formula	space group	case	lab value	theory	remark	result
CdCl2	R-3m	-	-	HSE06 hybrid DFT	-	highest zone-centre mode frequency (LO/TO splitting included) 230 cm-1
monoclinic TlGaSe2	C2/c	-	band gap 1.95 eV (monoclinic, indirect)	PBE+D3	D3 may have made this false; it relaxed far from the starting structure	theoretical VBM–CBM gap 1.38 eV
SrBi2O6	P-31m	on the r2SCAN structure	optical gap 2.0 eV (diffuse reflectance)	G0W0 from HSE06	-	theoretical VBM–CBM gap 3.60 eV
ilmenite NaBiO3	R-3, #148	-	a = 5.56, c = 16.02 Å (diffraction)	B3LYP	-	cell parameter a 5.628 Å; c-axis length 16.219 Å
rock-salt VN	Fm-3m	-	formation enthalpy -217.1 kJ/mol (cubic, 298 K)	HSE06+D3	-	enthalpy of formation -1.39 eV/atom
B2 TmAu	-	-	a = 3.516 Å (diffraction)	PBE+D3	-	cell parameter a 3.507 Å
cubic SrF2	Fm-3m	-	longitudinal speed of sound 5.208 km/s (fluorite, 300 K, Hill average of single-crystal constants, ultrasonic pulse), transverse speed of sound 2.92 km/s (fluorite), Debye temperature 378 K (cubic, single crystal)	DFT-LDA	-	longitudinal acoustic velocity (v_L) 5.44 km s⁻¹; transverse sound velocity 2.87 km s⁻¹; θ_D 386 K
schreibersite (Fe3P)	-	-	-	vdW-DF2	-	V/N 12.1 A^3/atom
tetragonal Pb2MnO4	P-42_1c, #114	-	a = 12.773, c = 5.142 Å (diffraction)	DFT (PBE)	-	cell parameter a 13.059 Å; c-axis length 5.197 Å
NiPS3	C2/m	-	a = 5.81 Å (on the paper's own axes)	revPBE	it relaxed far from the starting structure	cell parameter a 5.884 Å; b 10.193 Å; c-axis length 9.521 Å; β 109.23 deg
cubic NaBa4Sb3O12	Im-3m, #229	-	volume 14.18 Å³/atom (298 K, diffraction)	PBE0	-	V/N 14.2 A^3/atom
titanite (CaTiSiO5)	C2/c, #15	-	-	HSE06 hybrid DFT	-	theoretical E_g^dir 4.84 eV
triclinic V4O7	P-1, #2	-	band gap 0.15 eV	HSE06+D3	-	theoretical VBM–CBM gap 2.09 eV
orthorhombic CsTbCdSe3	Cmcm, #63	-	band gap 2.6 eV (single crystal, (001) face)	RPBE	4f levels left out	theoretical VBM–CBM gap 2.14 eV
tetragonal TlGaTe2	I4/mcm, #140	-	Debye temperature 155 K (TlSe type)	rev-vdW-DF2	-	longitudinal acoustic velocity (v_L) 2.56 km s⁻¹; transverse sound velocity 1.46 km s⁻¹; θ_D 153 K
tetragonal LaPd2As2	I4/mmm, #139	-	-	r2SCAN+D3	-	enthalpy of formation -1.01 eV/atom